DFT results

| Formula | Space group | Case | Functional | Remark | Result | measured |
|---|---|---|---|---|---|---|
| Cu9CeMg2 | P6_3/mmc | -2% (11-20) biaxial strain | r²SCAN | - | density of states within about 0.4 eV of the Fermi energy 0.743 states/eV per atom | - |
| diniobium pentoxide | P2/m | uniaxial [010] strain of -2% | PET-OMat-S (machine-learned potential) | - | cell volume per atom 14.3 Å³/atom | unstrained Nb2O5 (C2/c): volume 11.91 Å³/atom (diffraction) |
| Sn2RbKO3 | R-3m | +0.8% (0001) biaxial strain | LDA | - | lowest optical phonon frequency at Γ (imaginary shown as negative) -89.68 cm-1 | - |
| KHV2O6 | R3 | on the lattice of AgHV2O6 | GGA-PBEsol | - | mean nearest-neighbour (NN) spacing 1.670 Å; average distance from the K site to its 6 nearest neighbors 2.443 Å | - |
| Te11Se | C2 | +2% (001) biaxial strain | HSE03 | - | calculated bandgap 0.18 eV | - |
| ordered Li0.5K0.5F | P4/mmm | - | GGA-PBEsol | - | cell volume per atom 14.9 Å³/atom | - |
| Pt2CoSi6 | Immm | lattice parameters set to CoNi2Si6 values | GGA-PBE | - | density of states within about 0.2 eV of the Fermi energy 0.140 states/eV per atom | - |
| PdCoFe | I4mm | - | LAK | - | density of states within about 0.2 eV of the Fermi energy 0.570 states/eV per atom; average v_F 4.129 10⁵ m/s; spin polarization near E_F -62.19 %; maximum local spin moment 3.165 μB | - |
| ordered Si0.5Ge0.5 | R-3m | +1.5% strain along the [0001] axis, no transverse cell relaxation | revPBE | - | effective mass of electrons 0.19 m_0 | - |
| MnMgK2F6 | C2/m | - | HSE06 | - | net magnetic moment μ 0.50 μ_B/atom | - |
| ordered Ga0.25Al0.75N | P-4m2 | -3.6% biaxial (110) strain at constant perpendicular cell length | GGA-PBEsol | without LO-TO splitting | highest Γ-point phonon frequency 871 cm-1 | - |
| ordered In0.5Ga0.375Sc0.125N | Pm | - | MACE-MPA-0 (machine-learned potential) | - | modulus of rigidity (Hill average) 56.59 GPa; VRH Young's modulus 146.8 GPa | - |